Calculated properties

At the GGA-PBE level, a (111) slab of vacancy-ordered double perovskite K2PtBr6 (12.2 Å film) shows a computed band gap of 1.34 eV.
At the r²SCAN+rVV10 level, a (001) slab of MoO2 (Fd-3m) (8.1 Å film) shows a computed band gap of 0.25 eV.
At the GGA-PBE level, a (100) slab of ordered Mg0.5Zn0.5F2 (Cmmm) (6.7 Å film) shows a computed band gap of 4.39 eV.
According to GGA-PBEsol, the (11-20) surface of MgS2 (R-3m) (5.9 Å film) has a computed band gap of 1.05 eV.
According to HSE06@PBE, 3R-MoS2 (R3m) has a computed band gap of 1.38 eV.
According to SCAN, a (001) slab of NaCl-type RbBr (17.0 Å film) has a computed band gap of 4.93 eV. As measured, bulk RbBr (Fm-3m) has an optical gap of 6.6 eV (lowest absorption peak).
At the HSE06@PBE level, SnGe5N8 (I-4) shows a computed band gap of 2.71 eV.
According to GGA-PBE, Ga4Al2Sb3As3 (Cm) has a computed band gap of 0.00 eV.
At the GGA-PBEsol level, a (11-20) slab of ordered In0.4Al0.6Sb (R3m) (8.9 Å film) shows a computed band gap of 0.72 eV.
At the HSE06@PBE level, a (001) slab of beta-PtI2 (13.4 Å film) shows a computed band gap of 1.21 eV.
At the PBEsol+D3(BJ) level, a (11-20) slab of ordered Hg0.5Zn0.5S (P3m1) (7.9 Å film) shows a computed band gap of 1.57 eV.
According to r²SCAN, a (100) slab of Ni2AlAs (Pmn21) (10.6 Å film) has a computed band gap of 0.00 eV.
According to optB88-vdW, ordered W0.5Mo0.5Te2 (Pmma) has a computed band gap of 0.78 eV.
At the LDA level, Bi2Te3 (R-3m) shows a computed band gap of 0.17 eV. Experiment gives it a band gap of 0.15 eV (300 K).
According to PBE+D3(BJ), a (010) slab of Ba3Zn2As4 (C2/m) (9.0 Å film) (remark: doubtful: the gap is so narrow that the bands may be crossed or inverted) has a computed band gap of 0.11 eV.
According to PBE0@PBE, a (11-20) slab of ordered AlP0.25As0.5Sb0.25 (P3m1) (4.1 Å film) has a computed band gap of 3.22 eV.